- AuCuIn (space group F-43m): DFT (PBEsol) (remark: without LO-TO splitting) ω_max(Γ) 169 cm⁻¹
- TiO2 (space group P42/nmc), at 8 GPa: GFN1-xTB (tight binding) (remark: doubtful: it relaxed to a cell whose proportions differ from the given one's by over 8%; without LO-TO splitting) ω_max(Γ) 665 cm⁻¹; vs lab value: TiO2 (rutile, P42/mnm) at ambient pressure: highest zone-centre phonon 826 cm⁻¹ (Raman)
- NaZn₂ (space group P6/mmm, #191): DFT (r2SCAN) (remark: without LO-TO splitting) ω_max(Γ) 200 cm⁻¹
- diamond cubic silicon: DFT (PBE) (remark: without LO-TO splitting) ω_max(Γ) 502 cm⁻¹; vs lab value: highest zone-centre phonon 520 cm⁻¹ (Raman scattering)
- CaPbZr₂O₆ (space group P4/mmm, #123): MACE-MPA-0 (machine-learned potential) (remark: without LO-TO splitting) ω_max(Γ) 774 cm⁻¹
- 2H-MoTe2 (space group P63/mmc), at 1.5 GPa: r2SCAN+rVV10 (remark: without LO-TO splitting) ω_max(Γ) 296 cm⁻¹; vs lab value: MoTe2 (P63/mmc) at ambient pressure: highest zone-centre phonon 290 cm⁻¹ (micro-Raman)
- TlScS₂ (space group P6₃/mmc, #194), +1% isotropic strain within the (0001) plane: DFT (PBEsol) (remark: without LO-TO splitting) ω_max(Γ) 352 cm⁻¹
- NiAg (space group P6̄m2, #187): DFT (PBE) (remark: without LO-TO splitting) ω_max(Γ) 221 cm⁻¹
- gallium arsenide, two-dimensional crystal: GFN1-xTB (tight binding) (remark: without LO-TO splitting) ω_max(Γ) 283 cm⁻¹
- Ru₆GeSi (space group R3̄m, #166): PET-OMat-S (machine-learned potential) (remark: without LO-TO splitting) ω_max(Γ) 389 cm⁻¹
- beta′-AgZn (space group Pm-3m): revTPSS (remark: doubtful; without LO-TO splitting) ω_max(Γ) 181 cm⁻¹
- Cd₂SeTe (space group P3m1, #156), +3% isotropic strain within the (0001) plane: DFT (r2SCAN) (remark: without LO-TO splitting) ω_max(Γ) 170 cm⁻¹
- Sr₂LaNbO₆ (space group P4/mmm, #123): DFT (PBE) (remark: without LO-TO splitting) ω_max(Γ) 760 cm⁻¹
- WMoS2Se2 (space group P-6m2), -1% uniaxial strain along [1-100]: PET-OMat-S+D3(BJ) (machine-learned potential) (remark: without LO-TO splitting) ω_max(Γ) 422 cm⁻¹
- HfMoN2 (space group P-3m1): DFT (PBEsol) (remark: without LO-TO splitting) ω_max(Γ) 579 cm⁻¹
- Ge2CO6 (space group C222): MACE-MPA-0 (machine-learned potential) (remark: without LO-TO splitting) ω_max(Γ) 1066 cm⁻¹
- Nb₃VO₈ (space group C2/m, #12): SevenNet-l3i5 (machine-learned potential) (remark: without LO-TO splitting) ω_max(Γ) 638 cm⁻¹
- B₂NP (space group R3m, #160), +2% isotropic strain within the (0001) plane: DFT (LDA) (remark: without LO-TO splitting) ω_max(Γ) 995 cm⁻¹
- Mn2ZrGeO6 (space group R3): MACE-MPA-0 (machine-learned potential) (remark: without LO-TO splitting) ω_max(Γ) 682 cm⁻¹
- ThCr2Si2-type LaPd₂As₂, (001) biaxial strain, ε∥ = +2%, ε⊥ = 0: PET-OMAD-S (machine-learned potential) (remark: without LO-TO splitting) ω_max(Γ) 225 cm⁻¹
- Mg₄SnSiO₈ (space group P3m1, #156): DFT (PBEsol) (remark: without LO-TO splitting) ω_max(Γ) 892 cm⁻¹
- cubic diamond (carbon), +0.5% isotropic strain within the (111) plane: non-SCC DFTB (tight binding) (remark: without LO-TO splitting) ω_max(Γ) 1359 cm⁻¹; vs lab value: unstrained C (diamond, Fd-3m): highest zone-centre phonon 1331 cm⁻¹ (Raman)
- Ir₂NiRuAl₄ (space group Cmmm, #65): SevenNet-0 (machine-learned potential) (remark: without LO-TO splitting) ω_max(Γ) 388 cm⁻¹
- HfTa₃C₄ (space group Pm3̄m, #221), under 7.5 GPa: DFT (PBE) (remark: without LO-TO splitting) ω_max(Γ) 678 cm⁻¹